Computed values

B20 RuSi, +1.5% biaxial strain in the (001) plane, other dimensions held / DFT-r2SCAN / energy relative to the unstrained cell 8.519 meV/atom / mean in-plane stress, positive in tension 6.701 GPa
ordered Mg₁.₅Zn₀.₅SnO₄ (#166), +1.6% uniaxial strain along [0001] / DFT-PBEsol (remark: doubtful) / hole mass (harmonic mean over directions) 1.886 m_e
F4 Hf1 (#13) / PBE+D3(BJ) / calculated smallest direct gap 6.377 eV
Ni2 O7 Pr2 Sr1 (#63) / PBE+U / volume 12.6 Å³ per atom
ordered Y₃Sc₀.₅In₀.₅N₄ (#10), +1% biaxial strain in the (001) plane, other dimensions held / PBE+rVV10L / hole mass (harmonic mean over directions) 0.425 m_e
zinc-blende AlAs (F-43m), +1% biaxial strain in the (001) plane / DFT-PBE / lowest optical phonon at the zone centre (negative if imaginary) 340.8 cm⁻¹
gamma′-NbCo₃, -2% biaxial strain in the (001) plane / DFT-PBEsol / calculated band gap 0.00 eV
O4 Si1 Ti1 (#65), -0.75% uniaxial strain along [100] / r²SCAN0 / calculated smallest direct gap 3.750 eV
Cd4 Hg2 S5 Te1 (#156) / Stillinger-Weber (force field) / lowest optical phonon at the zone centre (negative if imaginary) 30.32 cm⁻¹
h-ScN (#194), -2% uniaxial strain along [0001] / PBEsol0 / calculated band gap 2.06 eV; vs experimental value: unstrained ScN (Fm-3m): band gap 0.9 eV
Ge2SbGaTe5 (P3m1), -1.5% biaxial strain in the (0001) plane, other dimensions held / rev-vdW-DF2 / mean distance to the nearest neighbour 2.906 Å / shortest distance from Te to its first shell of neighbours 2.769 Å / longest distance from Te to its first shell of neighbours 3.165 Å
Mg1 Pb1 S1 Se1 (#6), at 4 GPa / rev-vdW-DF2 / lattice constant a 4.024 Å / lattice constant b 4.015 Å / lattice constant c 11.35 Å / density 6.204 g/cm³ / shortest distance from Mg to its first shell of neighbours 2.655 Å / change in volume -7.528 %
NiCu3Al4 (Pmmm), +1.2% uniaxial strain along [100] / DFT-PBEsol / uniaxial stress, positive in tension 1.147 GPa
H1 Nb1 (#139) / DFT-r2SCAN (remark: doubtful) / lowest optical phonon at the zone centre (negative if imaginary) -249.6 cm⁻¹
chalcopyrite ZnSnP2 (I-42d), +1.6% biaxial strain in the (100) plane / DFT-PBEsol / lattice constant c 11.46 Å / density 4.512 g/cm³ / mean distance to the nearest neighbour 2.414 Å / shortest distance from Sn to its first shell of neighbours 2.529 Å / longest distance from Sn to its first shell of neighbours 2.530 Å / strain normal to the (100) plane -1.647 %; vs experimental value: unstrained ZnSnP2 (I-42d): a = 5.65, c = 11.3 Å; unstrained ZnSnP2 (chalcopyrite, I-42d): density 4.527 g/cm³ (X-ray)
ordered Sb₂Se₁.₅Te₁.₂₅S₀.₂₅, 2D sheet, +3% biaxial strain in its plane / DFT (LDA) / hole mass (harmonic mean over directions) 0.276 m_e / energy relative to the unstrained cell 9.259 meV/atom / mean in-plane stress, positive in tension 2.137 N/m
cubic AlP, +1% biaxial strain in the (110) plane, other dimensions held / DFT-PBEsol (remark: without LO-TO splitting) / highest zone-center phonon 425 cm⁻¹; vs experimental value: unstrained AlP (zincblende, F-43m): zone-centre TO phonon 439.4 cm⁻¹ (single crystal)
ScGaN2 (R-3m) / DFT-PBE / calculated band gap 1.50 eV
CoCu3 (R-3m) / RPBE / magnetic moment 0.40 μB per atom
CuAu-ordered InGaP2 (P-4m2) / DFT-PBEsol / volume 22.5 Å³ per atom
inverse perovskite LiSrH₃ / LAK / shear modulus (Hill average) 48.81 GPa / Young's modulus (Hill average) 107.8 GPa / elastic constant C11 112.0 GPa / elastic constant C12 12.17 GPa / elastic constant C44 48.09 GPa
Ag2S (P212121) / DFT-PBEsol / volume 17.4 Å³ per atom; vs experimental value: Ag2S (P21/c): volume 18.93 Å³/atom (diffraction)
InCrF4 (P-43m) / DFT (LDA) / volume 19.1 Å³ per atom
1T-ZrSe₂ (#164) / DFT-HSE06 / calculated smallest direct gap 1.792 eV; vs experimental value: smallest direct gap 1.61 eV